1. InIr₂Zr in Fm3̄m: HSE06 density of states within about 0.2 eV of the Fermi level 0.683 states/eV per atom
2. GdS₂Tl in R3̄m: HSE06 volume 27 Å³ per atom
3. Al₄As₃Ga₂P₃ in Pmm2: PET-OMAD-S+D3(BJ) (machine-learned potential) energy of formation -0.4 eV per atom
4. BaS₄Sc₄Se₄Sr in C222: r²SCAN energy of formation -2.0 eV per atom
5. B₄MoSi in P6/mmm: PBEsol elastic constant C33 367.5 GPa, elastic constant C44 52.74 GPa, Drude plasma energy (mean over directions) 6.580 eV, Drude plasma energy (in the basal plane) 7.106 eV, Drude plasma energy (along c) 5.377 eV, resistivity times mean free path, ρλ (mean over directions) 6.908 10⁻¹⁶ Ω m²
6. Ti2Pt in I4/mmm: PET-OMat-S (machine-learned potential) lowest optical phonon at the zone centre (negative if imaginary) 142.2 cm⁻¹
7. H₄KPt₂Rb₃ in P4̄m2: r²SCAN calculated smallest direct gap 2.152 eV
8. CdSbP in C2, +1.5% uniaxial strain along [100], other dimensions held: PBEsol (remark: doubtful: the gap is so narrow that the bands may be crossed or inverted) calculated band gap 0.1 eV
9. AgBa₂O₄Sc in P4/mmm: SCAN+rVV10 volume 18 Å³ per atom
10. BiNi₆V in P4/mmm, -3% (001) biaxial strain, out-of-plane dimension fixed: HSE06 density of states within about 0.2 eV of the Fermi level 0.482 states/eV per atom, energy relative to the unstrained cell 31.01 meV/atom, mean in-plane stress, positive in tension -14.87 GPa
11. TaPt2S2Se4 in P3m1: RPA@r2SCAN energy of formation -0.6 eV per atom
12. strontium zincate in R3̄m, (0001)-plane biaxial strain: -2.4%: HSE06 lattice constant a 3.736 Å, lattice constant c 18.22 Å, density 4.184 g/cm³, mean distance to the nearest neighbour 1.942 Å, shortest distance from Zn to its first shell of neighbours 1.752 Å, longest distance from Zn to its first shell of neighbours 1.752 Å
13. AuPd₅Ta₄ in Cmmm: r2SCAN+rVV10 volume 16 Å³ per atom
14. rock-salt gallium(III) nitride in Fm3̄m, +2% axial strain in the [001] direction: PBEsol (remark: without LO-TO splitting) top optical phonon 275 cm⁻¹ [experiment: unstrained GaN (F-43m): highest zone-centre phonon 552 cm⁻¹]
15. D022 tantalum trialuminide in I4/mmm: HISS+SOC volume 16 Å³ per atom [experiment: volume 15.75 Å³/atom (293 K, diffraction)]
16. KRbI2O6 in Pm: r²SCAN lowest optical phonon at the zone centre (negative if imaginary) -48.18 cm⁻¹